First-principles data

According to rev-vdW-DF2, Re2SeTe3 (space group P3m1, No. 156) (at the lattice parameters of W2SeTe3) has an electronic DOS in a window of about ±0.2 eV centered on the Fermi energy of 1.003 states/eV per atom, a DOS spin polarization near E<sub>F</sub> of 10.87 % and a largest on-site spin moment of 0.439 Bohr magnetons.
At the HSE06 level, an isolated sheet of ScGeInTe<sub>4</sub> shows a calculated band gap of 0.00 eV.
According to PBE0, AgSbCl<sub>4</sub> (space group C2/m) ((100) biaxial strain, ε<sub>∥</sub> = +3%, ε<sub>⊥</sub> = 0) has a calculated minimum direct energy gap of 3.461 eV.
According to PBE, half-Heusler copper manganese antimonide (remark: not the ground state) has a total magnetic moment per atom of 1.50 μB/atom.
At the PBEsol level, rutile tin dioxide (space group P4<sub>2</sub>/mnm) (uniaxial strain ε = +1% along [100]) shows a directional harmonic mean hole mass ⟨1/m<sub>h</sub>*⟩⁻¹ of 1.438 m0, an E<sub>strained</sub> − E<sub>unstrained</sub> of 0.378 meV/atom and a uniaxial tensile stress (negative in compression) of 1.107 GPa.
According to PBE, ferberite (iron tungstate) (space group P2/c) (uniaxial strain ε = +1.6% along [001]) has an a-axis length of 4.702 Å, a b of 5.713 Å, a c-axis length of 5.070 Å, a crystallographic density D<sub>x</sub> of 7.404 g/cm³, a nearest-neighbor distance averaged over all atoms of 1.911 Å and a minimum distance from O to its nearest neighbors of 1.828 Å. In the lab, FeWO4 (P2/c) shows a = 4.725, b = 5.696, c = 4.95 Å (neutron powder diffraction, on the paper's own axes). In the lab, unstrained FeWO4 (ferberite, P2/c) shows a density of 7.51 g/cm³ (natural mineral).
According to PBEsol, PbBaS<sub>2</sub> (space group R-3m) has a CBM effective mass of 0.27 m0.
According to LDA, NiCo<sub>3</sub>RuSi<sub>10</sub> (space group Imm2) has an electronic DOS in a window of about ±0.4 eV centered on the Fermi energy of 0.365 states/eV per atom.
At the LDA level, YSi<sub>2</sub>VO<sub>8</sub> (space group I-4m2) shows a formation energy of -2.91 eV atom⁻¹.
According to PBE+D3(BJ), Pt<sub>3</sub>Zr<sub>2</sub>S<sub>2</sub>Se<sub>8</sub> (space group P-3m1) (uniaxial strain ε = +3.6% along [11-20]) has an average volume per atom of 21.7 Å³ per atom.
At the rVV10 level, 3R-MoSSe (space group R3m) shows a formation energy of -0.78 eV atom⁻¹.
According to PBEsol, SnVO<sub>4</sub> (space group Cmmm) has an electronic DOS in a window of about ±0.2 eV centered on the Fermi energy of 0.316 states/eV per atom, a DOS spin polarization near E<sub>F</sub> of 99.99 % and a largest on-site spin moment of 1.000 Bohr magnetons.